Calculated properties

K2Ti4O9 [C2/m], -2.4% uniaxial strain along [010]
functional: HSE06
atomic volume: 13.3 A^3/atom

Pt₅NiZn₄ [P4/mmm]
functional: PBEsol+SOC
net magnetic moment μ: 0.07 μB per atom

SrNiPt3S5O3 [Cm]
functional: PBEsol
D(E) averaged from about 0.4 eV below to about 0.4 eV above EF: 0.395 states/eV per atom
spin polarization P close to the Fermi level: 11.68 %
maximum local spin moment: 1.117 Bohr magnetons

La₂CuN₃ [Immm], +2.4% (100) biaxial strain, out-of-plane dimension fixed
functional: PBEsol
remark: doubtful
spin polarization P close to the Fermi level: -20.49 %

ditungsten carbide [Pnma]
functional: GAM
D(E) averaged from about 0.4 eV below to about 0.4 eV above EF: 0.466 states/eV per atom

KAlSnPbO6 [R3]
functional: mBEEF
conduction-band effective mass: 0.27 m_0

Mo4GaTe4Se4 [F-43m], +1.5% biaxial strain in the (001) plane
functional: PBEsol
atomic volume: 23.1 A^3/atom
measured: unstrained Mo4GaTe4Se4 (F-43m): volume 23.03 Å³/atom (diffraction)

TiSn₃SSe₇ [Pm], -1.6% (001) biaxial strain
functional: LDA
D(E) averaged from about 0.4 eV below to about 0.4 eV above EF: 0.306 states/eV per atom

ordered Mg₀.₃₇₅Zn₀.₆₂₅S₀.₇₅Se₀.₂₅ [P3m1]
functional: r²SCAN
mass per unit volume: 3.631 g/cm^3
mean nearest-neighbour distance: 2.378 Å
cell parameter a: 3.920 Å
c lattice constant: 25.77 Å
⟨d⟩ from the Mg site to its 4 NNs: 2.454 Å

carbon dioxide-I, +1.5% strain applied along the [110] axis
functional: LDA
conduction-band effective mass: 1.61 m_0

C₆H₁₀F₆N₂Si [P2/c]
functional: r²SCAN+D3(BJ)
calculated direct gap Eg,dir: 4.718 eV

Mg₆FeCoC₈ [P-1]
functional: BEEF-vdW
net magnetic moment μ: 0.07 μB per atom

ordered Al₀.₈Ga₀.₂As [I-4]
functional: r²SCAN
mass per unit volume: 4.014 g/cm^3
mean nearest-neighbour distance: 2.456 Å
cell parameter a: 8.973 Å
c lattice constant: 5.675 Å
⟨d⟩ from the Al site to its 4 NNs: 2.457 Å

CaMg₃La₂Pt₄ [C222]
functional: r²SCAN
enthalpy of formation: -0.92 eV per atom

wurtzite gallium phosphide [P6₃mc], under +3.38% shear between [1-100] and [11-20]
functional: r²SCAN
hole effective mass mh* harmonically averaged over directions: 0.288 m_0
strain energy: 4.256 meV atom⁻¹
shear stress τ: 1.999 GPa
measured: unstrained GaP (zincblende, F-43m): hole mass 0.5 m_e (300 K)

Ta₄Mo₃ [I4mm]
functional: r²SCAN
mass per unit volume: 14.17 g/cm^3
mean nearest-neighbour distance: 2.776 Å
cell parameter a: 3.217 Å
c lattice constant: 22.91 Å
minimum distance from Mo to any other atom: 2.732 Å